orthorhombic Sc4PtSnO in Cmcm, #63 by r2SCAN -> average volume per atom 19.1 Å³/atom
monoclinic C28H24N2O2S in C2, #5 by r²SCAN+rVV10 -> average volume per atom 9.4 Å³/atom
tetragonal ZrMnCoSi2 in I-4m2, #119 by r2SCAN -> average volume per atom 14.4 Å³/atom
tetragonal BaSr8 in I4/mmm, #139 by r2SCAN -> average volume per atom 58.5 Å³/atom
Sc2NiGe2 in C2/m by r2SCAN -> average volume per atom 17.0 Å³/atom
monoclinic Mg2CoNb2O8 in C2/c, #15 by r²SCAN+U -> average volume per atom 11.1 Å³/atom
tetragonal SrBiPaO2 in I4mm, #107 by r2SCAN -> average volume per atom 21.1 Å³/atom
LiCaBrCl2 in P21/m by r²SCAN+rVV10 -> average volume per atom 26.0 Å³/atom
trigonal TlPbErCl6 in P-31c, #163 by r²SCAN+rVV10 -> average volume per atom 32.0 Å³/atom
triclinic Cs2PS5 in P-1, #2 by r²SCAN+rVV10 -> average volume per atom 30.6 Å³/atom
monoclinic vanadium dioxide fluoride in Cc, #9 by r2SCAN -> average volume per atom 12.4 Å³/atom
Cs2ZnO2 in P21/c by r2SCAN -> average volume per atom 23.8 Å³/atom
triclinic EuCr2F12 in P-1, #2 by r²SCAN+U+rVV10 -> average volume per atom 11.9 Å³/atom
triclinic Hg2As2O7 in P-1, #2 by r2SCAN -> average volume per atom 14.3 Å³/atom
orthorhombic BaZnS2 in Pnma, #62 by r²SCAN+rVV10 -> average volume per atom 24.4 Å³/atom
trigonal AcFeN2 in P3121, #152 by r2SCAN -> average volume per atom 15.8 Å³/atom
monoclinic CsSb2O4(PO4) in C2/m, #12 by r2SCAN -> average volume per atom 16.3 Å³/atom [measured: volume = 15.97 Å³/atom (diffraction)]
monoclinic Na2TiOS2 in P21/c, #14 by r2SCAN -> average volume per atom 20.5 Å³/atom
rhombohedral Mg2ZrFe9 in R-3m, #166 by r2SCAN -> average volume per atom 14.1 Å³/atom
Ta2Rh2In in I4/mmm by r2SCAN -> average volume per atom 16.9 Å³/atom
orthorhombic Ti6Rh5Pt in Immm, #71 by r2SCAN -> average volume per atom 14.8 Å³/atom
orthorhombic cesium fluoborate in Pnma, #62 by r2SCAN -> average volume per atom 17.7 Å³/atom [measured: volume = 18.12 Å³/atom (diffraction)]
cubic Sr4SiP4 in P-43n, #218 by r²SCAN+rVV10 -> average volume per atom 26.5 Å³/atom
orthorhombic ordered PtGa0.5Al1.5 in Pmc21, #26 by r2SCAN -> average volume per atom 15.6 Å³/atom